Within OFR2, hcp Hf [P6₃/mmc] is found to have an incompressibility of 114 GPa. Measurements on it find a bulk modulus of 112.9 GPa (hcp (alpha), high-pressure XRD).

Os [P63/mmc] was studied in PET-MAD, Reuss's bound at 300 K, on a structure that the potential relaxed and DFT didn't, where its incompressibility equals 341 GPa. As measured, it has a bulk modulus of 372.65 GPa (298 K).

312 MAX phase Ti₃GeC₂ was studied in B3LYP, where its incompressibility equals 174 GPa. As measured, it has a bulk modulus of 186 GPa (300 K, ultrasonic pulse echo).

o-Fe₇C₃ [Pnma] was studied in revPBE+D3, where its incompressibility equals 265 GPa. In experiments on Fe7C3 (hexagonal, ferromagnetic, P63mc), the bulk modulus is 186 GPa (300 K, powder XRD in diamond-anvil cell).

Within r²SCAN0, A15 Mo₃Si [Pm3̄n] is found to have an incompressibility of 287 GPa.

Within HSEsol, MnB₄ [P2₁/c] is found to have an incompressibility of 301 GPa. When MnB4 (P21/c) is measured, the bulk modulus is 254 GPa (monoclinic, Peierls-distorted, synchrotron powder X-ray diffraction in diamond anvil cell).

cubic NaClO₃ was studied in r²SCANh, where its incompressibility equals 31 GPa. Measurements on it find a bulk modulus of 24.6 GPa (isothermal).

Within revPBE+D3, cubic Laves phase HfV₂ is found to have an incompressibility of 158 GPa. Experimentally, it has a bulk modulus of 117 GPa (sound velocity).

Within rev-vdW-DF2, euclase (BeAlSiO₄(OH)) is found to have an incompressibility of 147 GPa. Measurements on it find a bulk modulus of 159 GPa (euclase, single crystal, isothermal, pressure derivative assumed 4, static compression).

Within r²SCAN+rVV10, Cd₂SiO₄ [Fddd] is found to have an incompressibility of 135 GPa. Experimentally, it has a bulk modulus of 119.2 GPa (single crystal, 298 K, single-crystal X-ray diffraction in a diamond-anvil cell to 9.51 GPa).

Within revPBE, CeSn₃ [Pm3̄m] is found to have an incompressibility of 55 GPa. Measurements on CeSn3 (Pm-3m) find a bulk modulus of 54.3 GPa (Cu3Au type).

monazite LaPO₄ was studied in optB86b-vdW, where its incompressibility equals 114 GPa. When it is measured, the bulk modulus is 117 GPa (polycrystal).

Ca₄GdO(BO₃)₃ [Cm] was studied in r²SCAN+rVV10, where its incompressibility equals 111 GPa.

Within HSE06+D3, half-Heusler ErPdSb is found to have an incompressibility of 113 GPa.

Within vdW-DF2, fluorite-type BaF₂ is found to have an incompressibility of 54 GPa. Experiment gives BaF2 (Fm-3m) a bulk modulus of 57 GPa (cubic, polycrystal, 293 K).

paraelectric SbSI was studied in r²SCAN+D3, Reuss's bound, as under hydrostatic pressure, where its incompressibility equals 19 GPa.